Computed values

When In4 P4 Se1 Zn1 [No. 160] is calculated with HSE, the calculated band gap is 1.36 eV. When B2 Ir3 U1 [No. 191] (uniaxially strained by +1.5% along [0001]) is calculated with OFR2, the net moment is 0.33 μB/atom. We ran r²SCAN on Ag2 Cu4 Ni1 [No. 160] and found that its lattice constant a is 2.666 Å, its lattice constant c is 44.71 Å, its density is 9.565 g/cm³, its mean distance to the nearest neighbour is 2.541 Å, its shortest distance from Ni to its first shell of neighbours is 2.468 Å and its longest distance from Ni to its first shell of neighbours is 2.702 Å. We ran GGA-PBEsol on Co3 Ge1 Ru1 Si3 [No. 146] ((0001) in-plane biaxial strain of -1%) and found that its calculated band gap is 0.00 eV. When NiAs-type AuSn is calculated with HSE, the density of states within about 0.2 eV of the Fermi level is 0.304 states/eV per atom, the mean Fermi velocity is 12.62 10⁵ m/s, the shear modulus (Hill average) is 22.07 GPa, the Young's modulus (Hill average) is 60.77 GPa, the elastic constant C11 is 103.1 GPa and the elastic constant C12 is 78.25 GPa. In experiments on it, the Young's modulus is 71 GPa (δ, bulk specimen, resonance). When Cr3C2 (trichromium dicarbide) [No. 127] ((110)-plane biaxial strain: +1.5%, cell clamped out of plane) is calculated with OFR2, the density of states within about 0.2 eV of the Fermi level is 0.960 states/eV per atom, the energy relative to the unstrained cell is 8.626 meV/atom and the mean in-plane stress, positive in tension is 11.03 GPa. We ran LAK on Cu1 Fe3 Ni1 Pt1 [No. 6] and found that its calculated band gap is 0.00 eV. When Au (gold) is calculated with GGA-PBEsol, the density of states within about 0.2 eV of the Fermi level is 0.283 states/eV per atom and the mean Fermi velocity is 13.42 10⁵ m/s. When Sr2IrRhZn4 [Amm2] (+1.12% shear strain between [001] and [100]) is calculated with r²SCAN, the mean distance to the nearest neighbour is 2.680 Å, the shortest distance from Ir to its first shell of neighbours is 2.544 Å and the longest distance from Ir to its first shell of neighbours is 2.556 Å. We ran GW (G₀W₀@r2SCAN) on K2TeBrCl5 [I4mm] (-2.4% uniaxial strain along [100]) and found that its calculated band gap is 3.98 eV. We ran r²SCAN on Hf2 N2 Se1 [No. 71] and found that its energy of formation is -1.94 eV/atom. When SeO3 (selenium(VI) oxide) [No. 63] (external pressure of 1 GPa) is calculated with DD-PBE0, the calculated smallest direct gap is 6.354 eV. When Nb6 Ta1 [No. 139] ((001) in-plane biaxial strain of +0.8%) is calculated with GGA-PBEsol, the volume is 17.6 Å³/atom. We ran GGA-PBEsol on chalcopyrite CuAlS2 [I-42d] and found that its volume is 18.2 Å³/atom. When it is measured, the volume is 18.38 Å³/atom (diffraction). We ran r²SCAN on ZnTiF6 [Fm-3m] (at 12 GPa) and found that its volume is 13.3 Å³/atom. When Ag2ZnAlTe4 [Ama2] is calculated with LDA (remark: doubtful: it includes the strain energy of another functional's geometry), the energy relative to the I-4 order is 7.200 meV/atom.